compound  symmetry  system  method  remark  result  experiment
Si2CGe  I-42d, tetragonal  +2% biaxial strain in (001), no Poisson relaxation  r2SCAN  -  electron effective mass 0.26 m₀  -
BaZrAl8  C2/m  +3.6% uniaxial strain along [010], other dimensions held  PBEsol  doubtful  energy difference ΔE with respect to the unstrained lattice 7.703 meV atom⁻¹  -
Mo-Ag compound MoAg  Cmmm, orthorhombic  +2% biaxial strain in (100), no Poisson relaxation  PBE  doubtful  longest Ag bond length in the first coordination shell 3.160 Å  -
Ba3Ti2SnO9 (barium titanium tin oxide)  Cmmm, orthorhombic  at a pressure of 10 GPa  CHGNet 0.3.0+D3(BJ) (machine-learned potential)  -  mean atomic volume 12.7 Å3/atom  -
LuTaO4  Pc  -  PBEsol  -  mean atomic volume 12.0 Å3/atom  LuTaO4 (P2/c): volume 11.92 Å³/atom (diffraction)
Mn-Fe-Pd-Ni compound MnFePdNi5  P4/mmm, tetragonal  -  PBEsol  doubtful  formation energy per atom 0.07 eV/atom  -
CoPt2Cu  Pmmm  -  PBE  -  average DOS within approximately ±0.2 eV of the Fermi level 0.907 states/eV per atom; mean Fermi speed 3.385 10⁵ m/s; spin polarization near the Fermi level -57.76 %; maximum site-projected spin moment 2.000 μB; intraband plasma frequency ωp (isotropic average) 6.129 eV; direction-averaged ρλ 7.648 10⁻¹⁶ Ω m²  -
InGaSe3 (indium gallium selenide)  Cm, monoclinic  -  LDA  -  calculated min. direct gap 0.571 eV  -